Pb₄SeTe₃ [R3m, no. 160] was studied in PET-OMat-S (machine-learned potential), where its formation energy from the elements equals -0.4 eV atom⁻¹. Within vdW-DF-C09, Cd₃MgS₄ [Pm, no. 6] (remark: doubtful: it includes the strain energy of another functional's geometry) is found to have a formation energy from the elements of -1.0 eV atom⁻¹. Within PBE+D3, Ga₆N₅P [P6̄m2, no. 187] (remark: doubtful: it includes the strain energy of another functional's geometry) is found to have a formation energy from the elements of 0.4 eV atom⁻¹. As₂CaGa₂ [P2₁/c, no. 14] was studied in PBE+D3(BJ) (remark: doubtful: it includes the strain energy of another functional's geometry), where its formation energy from the elements equals -0.6 eV atom⁻¹. Within PBEsol, sodium nickelate [P6₃/mmc, no. 194] is found to have a formation energy from the elements of -0.9 eV atom⁻¹. NbO₆RuSr₂ [I4/m, no. 87] was studied in PBE (remark: doubtful: it includes the strain energy of another functional's geometry), where its formation energy from the elements equals -2.4 eV atom⁻¹. CuInO2 [P4mm] was studied in PBE, where its formation energy from the elements equals -0.7 eV atom⁻¹. Within PBEsol, AlPt [R3̄m, no. 166] is found to have a formation energy from the elements of -0.8 eV atom⁻¹. Measurements on AlPt (P213) find a formation enthalpy of -47.95 kcal/mol (298 K). CuHgI₄ [P4̄m2, no. 115] was studied in r²SCAN+rVV10, where its formation energy from the elements equals -0.5 eV atom⁻¹. Within vdW-DF-cx, AuBrCuI [Pmm2, no. 25] is found to have a formation energy from the elements of -0.1 eV atom⁻¹. BiGeSb₃Te₇ [P3m1, no. 156] was studied in LDA, where its formation energy from the elements equals -0.1 eV atom⁻¹. Within LDA, GePd₂Si [Pmn2₁, no. 31] (remark: doubtful: it includes the strain energy of another functional's geometry) is found to have a formation energy from the elements of -0.6 eV atom⁻¹. Ge₅N₈Si [Pm, no. 6] was studied in PBE, where its formation energy from the elements equals -0.2 eV atom⁻¹. Within RPBE, Ni2In-type magnesium stannide (remark: doubtful: it includes the strain energy of another functional's geometry) is found to have a formation energy from the elements of -0.1 eV atom⁻¹. In experiments on Mg2Sn (Fm-3m), the formation enthalpy is -76.57 kJ/mol. Within PBE+U, Cr₂Ni₃O₈ [Cmce, no. 64] is found to have a formation energy from the elements of -1.5 eV atom⁻¹. Within r2SCAN, CdHg4SeTe4 [R-3m] is found to have a formation energy from the elements of -0.1 eV atom⁻¹. Within r2SCAN, AlCuN₂Rb [P4̄m2, no. 115] (remark: doubtful: it includes the strain energy of another functional's geometry) is found to have a formation energy from the elements of -0.2 eV atom⁻¹. Within PBEsol, CuI₃Li₂ [P3̄m1, no. 164] is found to have a formation energy from the elements of -0.9 eV atom⁻¹. Within PW91, C₂MoTa [P4/mmm, no. 123] is found to have a formation energy from the elements of -0.3 eV atom⁻¹. Co₂MnY₃ [I4₁/amd, no. 141] was studied in PBE, where its formation energy from the elements equals -0.1 eV atom⁻¹. Within r2SCAN, WPBr [P-6m2] (remark: doubtful: it includes the strain energy of another functional's geometry) is found to have a formation energy from the elements of 0.2 eV atom⁻¹. Within RPBE, CaO₆PbZr₂ [P4/mmm, no. 123] (remark: doubtful: it includes the strain energy of another functional's geometry) is found to have a formation energy from the elements of -2.6 eV atom⁻¹. Within PBEsol, AlS₄V [Cmmm, no. 65] is found to have a formation energy from the elements of -0.8 eV atom⁻¹. Within PBE, SZO [P4mm, no. 99] is found to have a formation energy from the elements of -3.3 eV atom⁻¹. As measured, SrZrO3 (orthorhombic perovskite, Pnma) has a formation enthalpy of -1768 kJ/mol (powder, 298.15 K, emf third-law analysis combined with binary oxide data). Within optB86b-vdW, C₅GeSn₆ [Pmm2, no. 25] (remark: doubtful: it includes the strain energy of another functional's geometry) is found to have a formation energy from the elements of 0.7 eV atom⁻¹. Within PBEsol, Hf3NbO8 [P-4m2] is found to have a formation energy from the elements of -3.3 eV atom⁻¹. Within LDA, Sn2Si3Ge5 [Imm2] is found to have a formation energy from the elements of 0.1 eV atom⁻¹. NiSi [F-43m] was studied in PBE, where its formation energy from the elements equals 0.2 eV atom⁻¹. Experimentally, NiSi (Pnma) has a formation enthalpy of -86.1 kJ/mol, or -0.446 eV/atom (298 K). Al₄Ni₃ [C2/m, no. 12] was studied in WC (remark: doubtful: it includes the strain energy of another functional's geometry), where its formation energy from the elements equals -0.4 eV atom⁻¹. CSiW₂ [R3̄m, no. 166] was studied in r2SCAN, where its formation energy from the elements equals 0.1 eV atom⁻¹. CsInSeTe [Pmm2, no. 25] was studied in PBE, where its formation energy from the elements equals -0.7 eV atom⁻¹. Ca2PbCl6 [P-3m1] was studied in LAK (remark: doubtful: it includes the strain energy of another functional's geometry), where its formation energy from the elements equals -2.4 eV atom⁻¹.